Calculated properties

Cu2SiS3 [Imm2]; r2SCAN meta-GGA; volume: 17 Å³ per atom
NaW2SbO8 [P-1]; r2SCAN+rVV10; volume: 13 Å³ per atom
Y2Sc4Si6O21 [C2]; r2SCAN meta-GGA; volume: 12 Å³ per atom
CuHfZr3Ta3O16 [P1]; r2SCAN meta-GGA; volume: 11 Å³ per atom
BiTe2S [Cmcm]; r2SCAN+rVV10; volume: 28 Å³ per atom
KAl2GeAs [P2/m]; r2SCAN+rVV10; volume: 24 Å³ per atom
BaIr2As2 [I4/mmm]; r2SCAN meta-GGA; volume: 22 Å³ per atom
CsTaO3 [P2_1/c]; HSE06 hybrid DFT; volume: 19 Å³ per atom
beta-WO3 [Pbcn]; r2SCAN+U; volume: 13 Å³ per atom [measured: WO3 (P21/c): volume = 13.22 Å³/atom (diffraction)]
Dy2WO6 [C2/c]; r2SCAN meta-GGA; volume: 13 Å³ per atom
ordered Hf0.5Zr0.5Cu [P4mm]; r2SCAN meta-GGA; volume: 17 Å³ per atom
SnAs [R-3m]; HSE06 hybrid DFT; volume: 30 Å³ per atom